Computed values

rutile F2Ni by GGA-PBE → largest on-site spin moment 1.616 μB [measured: ordered moment = 2 μB (tetragonal, for Ni, 23 K)]
CaFeO4Sr2 [Pmmm] by SevenNet-0 (machine-learned potential) → volume 16 A^3/atom
Co2MnNi2Pt2Ru [P4/mmm], -1.2% (001) biaxial strain by GGA-PBE → density of electronic states g(E) within roughly 0.4 eV on either side of the Fermi level 1.109 states/eV per atom, degree of spin polarisation around EF -5.86 %, largest on-site spin moment 3.337 μB, strain energy 3.047 meV/atom, average in-plane normal stress (+ tensile, − compressive) -3.340 GPa
CdMnSeTe [Cm] by SevenNet-l3i5 (machine-learned potential) (remark: without LO-TO splitting) → highest optical phonon frequency at Γ 190 cm⁻¹
GaAl [P-3m1], +1.2% biaxial strain in the (0001) plane by PET-MAD-S 1.6 (machine-learned potential) → volume 17 A^3/atom
In8P7As [Cm] by r²SCAN → theoretical band gap 0.9 eV
CoNi2Pd3 [C2/m], -1.5% [001] uniaxial strain by EAM (force field) → strain energy 1.428 meV/atom, σ_uniaxial (tensile > 0) -2.281 GPa
MnP3Sr3 [Cmce] by GGA-PBE → net magnetic moment μ 0.0 μ_B/atom
Ga2S3 [Cc], on the lattice of Ga2Se3 by PBE0@PBE (remark: doubtful) → theoretical band gap 3.1 eV [measured: unstrained Ga2S3 (α): band gap = 3.42 eV (77 K, transmission and reflectivity)]
Na2O4SiZn [Pc], -2.4% (001) biaxial strain by r²SCAN → lattice constant a 5.104 Å, b 5.316 Å, unit-cell edge length c 8.826 Å, calculated density 3.458 g/cc, average nearest-neighbour interatomic distance 1.831 Å, minimum distance from Si to its nearest neighbors 1.634 Å [measured: Na2O4SiZn (Pc): a = 5.24 Å (diffraction, on the paper's own axes); unstrained Na2O4SiZn (Pc): density = 3.4 g/cm³ (single crystal)]
MgP2Si [P3m1] by PET-OMat-S (machine-learned potential) → formation energy per atom -0.2 eV/atom
Ga3AlPAs3 [Pm] by SevenNet-0 (machine-learned potential) → volume 23 A^3/atom
S4Se3Si2TeTi2, atomically thin sheet, using the Sn2Si2S4TeSe3 cell parameters by GGA-PBE (remark: doubtful: a control may not isolate what it is meant to, or may not be quite as described) → average nearest-neighbour interatomic distance 2.377 Å, thickness d from the bottommost to the topmost atom 3.325 Å, mean bond length between the Ti site and its 6 nearest neighbours 2.570 Å
ordered AlSe0.75S0.25, atomically thin sheet by PBE+D3(BJ) → theoretical smallest valence-to-conduction band gap at the same k-point 2.117 eV
O2Si [Fddd] by GGA-PBEsol → lattice constant a 4.734 Å, b 9.486 Å, unit-cell edge length c 14.79 Å, calculated density 2.404 g/cc, average nearest-neighbour interatomic distance 1.616 Å, smallest separation between any silicon atom and another atom 1.611 Å [measured: O2Si (amorphous, fused quartz): density = 2200 kg/m³ (298 K)]
InAl5N6 [Cm] by GGA-PBE → average electron effective mass 0.27 m_e
B1 InN, using the ScN cell parameters by GGA-PBE → νH 0.289, longitudinal sound speed in the polycrystalline material 7.067 km/s, transverse elastic wave velocity in the polycrystal 3.851 km/s, Debye temperature from elastic wave velocities 567.6 K [measured: unstrained InN (P63mc): Debye temperature = 660 K (298 K)]
In5P2Sb3 [Imm2], +2% uniaxial strain along [010] by GGA-PBEsol → volume 31 A^3/atom
ordered In0.75Ga0.25P [P-43m] by GGA-PBE → K0 63 GPa
NiO2Zn [R-3m] by rev-vdW-DF2 → formation energy per atom -1.0 eV/atom
GaAlN2 [P3m1], +3% biaxial strain in the (0001) plane by PET-OMat-S (machine-learned potential) → strain energy 24.88 meV/atom, average in-plane normal stress (+ tensile, − compressive) 11.28 GPa
MnSe2 [Pnma] by GGA-PBEsol → net magnetic moment μ 0.0 μ_B/atom [measured: MnSe2 (P-3m1): saturation moment per atom = 1.3 μB (monolayer, film, approximate, MBE-grown on GaSe-seeded GaAs)]
CdS6Sn5 [Pm], -1.5% (010) biaxial strain by r2SCAN+rVV10 → lattice constant a 5.864 Å, b 4.034 Å, unit-cell edge length c 11.90 Å, calculated density 5.370 g/cc, average nearest-neighbour interatomic distance 2.614 Å, minimum distance from S to its nearest neighbors 2.552 Å
Ga2LaO6Y [P4/mmm] by RPBE → theoretical band gap 3.1 eV
NbSn2Te8V [P2/m] by PBE+D3(BJ) → net magnetic moment μ 0.2 μ_B/atom
Ga4Mn [Im-3m] by GGA-PBE → volume 18 A^3/atom
ordered In0.25Ga0.75As [Amm2] by PBE+D3 → volume 25 A^3/atom
cubic BaTiO3 [Pm-3m], +3% uniaxial strain along [001] by GGA-PBE → volume 13 A^3/atom [measured: unstrained BaTiO3 (Pm-3m): volume = 13.14 Å³/atom (298 K, diffraction)]
SnSi6C7 [R3m] by GGA-PBEsol → average electron effective mass 0.41 m_e
V2ZrSi2 [I4/mmm] by MACE-MPA-0 (machine-learned potential) → formation energy per atom -0.6 eV/atom
CrMo3N4 [C2/m], at a pressure of 5 GPa by LDA → net magnetic moment μ 0.0 μ_B/atom
ordered Cd0.5Zn0.5Se [P-4m2] by Stillinger-Weber (force field) → volume 25 A^3/atom